DFT (r2SCAN) gives rhombohedral Lu₂Ir₃Ga (R3̄m) a mean atomic volume of 17.2 Å^3/atom. WC predicts that cubic ScIr₂Ga (Fm3̄m) (+2% (110) biaxial strain, out-of-plane dimension fixed) has a density of states within about 0.2 eV of the Fermi energy of 0.143 states/eV per atom. DFT (PBEsol) predicts that orthorhombic PtZn₃ (Pmm2) has a density of states within about 0.2 eV of the Fermi energy of 0.308 states/eV per atom, a mean Fermi speed of 8.824 10⁵ m/s, a G_VRH of 51.92 GPa, a Hill-averaged Young's modulus of 139.5 GPa, an intraband plasma frequency ω_p (isotropic average) of 7.235 eV and a bulk resistivity × MFP, directional mean of 9.522 10⁻¹⁶ Ω m². DFT (PBEsol) gives rhombohedral Ca₂LaTaSe₆ (R3̄) a mean atomic volume of 27.9 Å^3/atom. vdW-DF2 gives rhombohedral NiAuAl₂ (R3m) a calculated band gap of 0.00 eV. r2SCAN+SOC predicts that rhombohedral Ti₂CGe (R3m) has a calculated band gap of 0.00 eV. When Ti2CGe (P63/mmc) is measured, the band gap is 0 eV (a metal, no gap). DFT (PBEsol) gives orthorhombic Rb₂GeClBr₃ (Immm) a bulk modulus of 19 GPa. BLYP gives orthorhombic Pb₂SnS₃ (Immm) (ε_biax = +1% in the (010) plane) an E_strain of 1.935 meV per atom and a mean in-plane stress (negative in compression) of 1.105 GPa. SCAN gives Be3Cd2STe4 (Cm) (remark: doubtful: it includes the strain energy of another functional's geometry) a ΔE_mix vs. Imm2 Be₅STe₄ and Imm2 Cd₅STe₄ of 59.09 meV per atom. hybrid DFT (HSE06) gives trigonal Co₃PtNi₂ (P3m1) (remark: doubtful: the cell isn't fully relaxed) a calculated band gap of 0.00 eV. PET-OMAD-S (machine-learned potential) gives tetragonal TaTi₂Al₄ (I4/mmm) a bulk modulus of 118 GPa. DFT (r2SCAN) gives hexagonal ZrTa₂AlC₂ (P6₃mc) a mean atomic volume of 14.1 Å^3/atom. DFT (r2SCAN) gives cubic TaRh₂In (Fm3̄m) an enthalpy of formation of -0.46 eV atom⁻¹. DFT (PBEsol) gives Sr4SnS5 (I4/mmm) a θ_D from the mean sound velocity of 317.6 K. DFT (PBEsol) gives AuZn5 (P-62m) a mean atomic volume of 14.3 Å^3/atom. DFT (r2SCAN) predicts that triclinic ordered PtI₀.₅Br₁.₅ (P1) (ε_biax = -2% in the (001) plane) has a lowest optical-branch frequency at the BZ center (negative for an imaginary mode) of 31.56 cm^-1, a ⟨ε_∞⟩ of 6.418 and a static refractive index n(0) averaged over directions of 2.533. vdW-DF-C09 predicts that cubic ordered Ca₃In₀.₅Ga₀.₅O (Fm3̄m) (P = 4 GPa) has a density of states within about 0.2 eV of the Fermi energy of 0.747 states/eV per atom. DFT-LDA predicts that trigonal La₄Sb₂S₃ (P3̄m1) (remark: doubtful: it includes the strain energy of another functional's geometry) has an enthalpy of formation of -1.66 eV atom⁻¹. hybrid DFT (HSE06) predicts that Ba2SrPbPt2O6 (Cm) has a mean atomic volume of 16.5 Å^3/atom. hybrid DFT (HSE06) predicts that LaPbO2Br (I4mm) (+2% biaxial strain in the (001) plane) has a calculated direct band gap of 4.032 eV. DFT (r2SCAN) gives trigonal In₇Sn₂ (P3̄1m) (ε_biax = -0.8% in the (112̄0) plane) a lowest optical-branch frequency at the BZ center (negative for an imaginary mode) of 30.89 cm^-1. DFT (PBEsol) predicts that hexagonal KCl (P6₃/mmc) has a mean atomic volume of 37.6 Å^3/atom. In the lab, KCl (Fm-3m) shows a volume of 31.15 Å³/atom (diffraction). hybrid DFT (HSE06) predicts that tetragonal RbK₂WS₄ (I4̄2m) has a density of states within about 0.4 eV of the Fermi energy of 0.511 states/eV per atom and a highest Γ-point phonon frequency of the simulation cell of 439.2 cm^-1. WC predicts that tetragonal CuTa₂Sb₃ (P4̄m2) (lattice parameters set to CuZr₂Sb₃ values) has a density of states within about 0.2 eV of the Fermi energy of 0.615 states/eV per atom.